DFT results

Compound  Symmetry  Functional  Mean atomic volume [Å^3/atom]  expt.
K2CaSnF6  Pc  r²SCAN+rVV10  17.0  -
AlSi6C6NH  P-3m1  r²SCAN+rVV10  10.3  -
Li2MgAl20  I4/mmm  r2SCAN meta-GGA  16.4  -
Cs2LiCuTeSe  P4/nmm  r²SCAN+rVV10  29.6  -
Co2Zn  P21/m  r2SCAN meta-GGA  11.6  -
Mg4Pd5Be  Cmmm  r2SCAN meta-GGA  14.8  -
KSbS2  P2/c  DFT (PBEsol)  25.7  -
Mg2ZnO3  C2/m  r2SCAN meta-GGA  9.4  -
Pa3O  Immm  r2SCAN meta-GGA  20.8  -
CuScTi2S6  P312  r2SCAN meta-GGA  18.7  -
Mg2RhP  P63/mmc  r2SCAN meta-GGA  16.2  -
Ag2Ru2O7  C2/c  r2SCAN meta-GGA  11.5  -
Zn2I3Br  Cmc21  HSE06 hybrid DFT  40.5  -
NaInHfTeSe6  C2  r²SCAN+rVV10  27.4  -
Sc3CO2  C2/c  r2SCAN meta-GGA  11.6  -
Pt2CuB  Immm  r2SCAN meta-GGA  12.4  -
BiIn2O3F3  Pnma  r²SCAN+rVV10  14.2  -
Sc5Zr2N9  P4/mmm  r2SCAN meta-GGA  12.1  -
In27BiAs26  F-43m  HSEsol  27.9  -
La3ThNb8Al16  I4/mmm  r2SCAN meta-GGA  19.4  -
Al2Te3  P61  r²SCAN+rVV10  32.0  -
B15PN16  P63mc  HSE06+D3  10.0  -
La12Ru36Si23C  P-6m2  r2SCAN meta-GGA  16.5  -
LaRuGe3  Pm-3n  r2SCAN meta-GGA  19.3  -
CsCuMo3O10  Pnma  r²SCAN+U  14.5  -
CsRb3InHf2ZrSbO12  P3m1  DFT (PBEsol)  14.4  -
TiF2  Pnma  r2SCAN meta-GGA  13.9  TiF2 (Fm-3m): volume 11.42 Å³/atom (diffraction)
La3Ir2O  C2/c  r2SCAN meta-GGA  23.8  -
Li3SbSe4  Pmn21  r²SCAN+rVV10  25.0  -
Cu2HgSiTe4  Pnma  r²SCAN+rVV10  27.7  -
Pd8InB  P-31m  r2SCAN meta-GGA  14.7  -
CsAgZn12Al2  P321  r²SCAN+rVV10  18.4  -